DFT results

At the HSE06+D3 level, PICl$_6$ (space group P$\bar{4}$2$_1$m) shows a theoretical direct gap E$_g$,dir of 3.452 eV and a median optical transition energy of 9.683 eV. At the MGGAC level, RbCrSnSe$_4$ (space group P1) (P1 site ordering, fraction of unlike pairs = 56%) shows a largest local magnetic moment (spin contribution) of 3.128 μ_B. According to DFT (r2SCAN), VAu$_4$ (space group C2/m) ((100) in-plane biaxial strain of +3%) has a total magnetic moment per atom of 0.00 μB/atom. In experiments on unstrained VAu4 (I4/m), the saturation moment per atom is 0.2 μB (0 K, approximate value, ordered alloy). At the SCAN level, Mo2Ir3 (space group P3m1) (at 12 GPa) shows a theoretical E$_g$ of 0.00 eV. At the DFT (PBEsol) level, VNi$_2$Si (space group P2$_1$/m) (external pressure of 5 GPa) shows a N(E) within ~0.2 eV of E$_F$ of 0.686 states/eV per atom. At the AM05+SOC level, V2MnRu3 (space group P4/mmm) (remark: not the ground state) shows a total magnetic moment per atom of 0.71 μB/atom. At the MACE-MPA-0 (machine-learned potential) level, Hf$_2$ZnNi$_3$Al$_2$ (space group P3m1) shows a lowest Γ-point phonon frequency excluding acoustic modes (imaginary reported as negative) of 87.11 cm^-1. At the DFT (LDA) level, Ca$_2$FeO$_3$Br (space group P4/nmm) (remark: not the ground state) shows a total magnetic moment per atom of 0.62 μB/atom. According to RPA@r2SCAN, In$_3$TiSn$_2$N$_2$ (space group P3m1) has a heat of formation of -0.09 eV per atom. According to hybrid DFT (HSE06), RbK4CuAs2 (space group R-3m) (on the lattice of RbK4CuSb2) (remark: doubtful: the differences between the cells may be largely numerical noise or rounding) has a B$_0$ of 6 GPa. According to PBEsol0, Li$_3$UO$_4$ (space group I4/mmm) has a largest local magnetic moment (spin contribution) of 0.814 μ_B. According to GFN1-xTB (tight binding), SnSi5C6 (space group P-4m2) has a B$_0$ of 197 GPa. According to hybrid DFT (HSE06), 2H-strontium nickelate has a theoretical direct gap E$_g$,dir of 3.209 eV and a median optical transition energy of 5.433 eV. According to DFT (r2SCAN), K2NiF4-type Sr$_2$VO$_4$ ((001) in-plane biaxial strain of +0.75%) has an ε$_⊥$ (normal to the (001) plane) of -0.638 %. At the MACE-MPA-0 (machine-learned potential) level, Pd6AgAl2 (space group Fmmm) (on the lattice of Pd6CuAl2) shows a Hill-averaged shear modulus G$_H$ of 56.29 GPa, an E$_{Hill}$ of 153.3 GPa, a Voigt-Reuss-Hill Poisson ratio ν$_{VRH}$ of 0.362, a longitudinal wave velocity of the polycrystalline aggregate of 5.070 km s⁻¹, a speed of sound (shear waves, polycrystal) of 2.359 km s⁻¹ and a Debye temperature derived from elastic moduli of 323.6 K. According to DFT (PBEsol), CsZnP (space group P-6m2) has a lowest Γ-point phonon frequency excluding acoustic modes (imaginary reported as negative) of 68.09 cm^-1. At the hybrid DFT (HSE06) level, FeMnO$_3$ (space group P2$_1$/m) (external pressure of 8 GPa) shows a total magnetic moment per atom of 1.40 μB/atom. At the SevenNet-l3i5 (machine-learned potential) level, BaSrZr2O6 (space group I-42m) shows a heat of formation of -3.23 eV per atom. At the DFT (r2SCAN) level, Sc$_2$S$_2$Te (space group Immm) ((001) in-plane biaxial strain of +1.5%) shows an average electron effective mass of 0.72 m_0. At the DFT (PBEsol) level, GaAl$_4$As$_2$Sb$_3$ (space group I$\bar{4}$m2) shows a speed of sound (shear waves, polycrystal) of 2.725 km s⁻¹ and a Debye temperature derived from elastic moduli of 302.4 K. According to MACE-MPA-0 (machine-learned potential), K$_4$In$_4$As$_3$P (space group P1) has a cell volume per atom of 31.6 Å3/atom. According to DFT (r2SCAN), CoPt$_3$Mn$_4$ (space group C2/m) (remark: not the ground state) has a total magnetic moment per atom of 2.32 μB/atom. According to WC, CrFeRhGe (space group F$\bar{4}$3m) has a cell volume per atom of 12.5 Å3/atom. According to hybrid DFT (HSE06), TaPd (space group P4/nmm) has a cell volume per atom of 16.4 Å3/atom. At the GFN1-xTB (tight binding) level, ZrSi$_4$C$_5$ (space group P3m1) shows an average electron effective mass of 5.02 m_0. At the r2SCAN+rVV10 level, alpha-germanium(II) selenide (space group Pnma) ((001) in-plane biaxial strain of +3%) shows a lattice constant a of 11.34 angstrom, a unit-cell edge length b of 3.920 angstrom, a unit-cell parameter c of 4.370 angstrom, a calculated density of 5.185 g cm⁻³, a ⟨d$_{NN}$⟩ of 2.549 angstrom and a shortest Se–X distance (X in the first shell) of 2.549 angstrom. Experiment gives GeSe (orthorhombic layered alpha phase, Pnma) a = 10.84 Å (powder, Pnma setting, X-ray diffraction reference card, on the paper's own axes). Experiment gives unstrained GeSe (orthorhombic, Pnma) a density of 5.6 g/cm³ (298 K). At the r2SCAN+D3(BJ) level, C$_{12}$H$_8$N$_2$O$_4$ (space group P$\bar{1}$) shows a lattice constant a of 3.617 angstrom, a unit-cell edge length b of 6.342 angstrom, a unit-cell parameter c of 10.71 angstrom, a calculated density of 1.695 g cm⁻³ and a ⟨d$_{NN}$⟩ of 1.159 angstrom. Measurements on it find a = 3.738, b = 6.393, c = 10.779 Å (single crystal, 298 K, single-crystal X-ray diffraction, on the paper's own axes). According to BEEF-vdW, PdLi8 (space group I4/mmm) has a cell volume per atom of 17.2 Å3/atom. According to r2SCANh, In$_3$Al$_3$P$_2$As$_4$ (space group P3m1) has a theoretical E$_g$ of 1.51 eV. At the TM level, NiAuCo$_3$In (space group P$\bar{6}$m2) shows a N(E) within ~0.2 eV of E$_F$ of 0.935 states/eV per atom, a spin polarization near the Fermi level of -58.54 % and a largest local magnetic moment (spin contribution) of 1.814 μ_B. According to SevenNet-l3i5 (machine-learned potential), Cd4OS3 (space group Pmn21) (+1.5% uniaxial strain along [100]) has a cell volume per atom of 23.6 Å3/atom. According to DFT (r2SCAN), Ti2VSi3 (space group Amm2) (-1% biaxial strain in the (010) plane) has a d$_{max}$ from V to its first coordination shell of 2.832 angstrom and an ε$_⊥$ (normal to the (010) plane) of 0.943 %.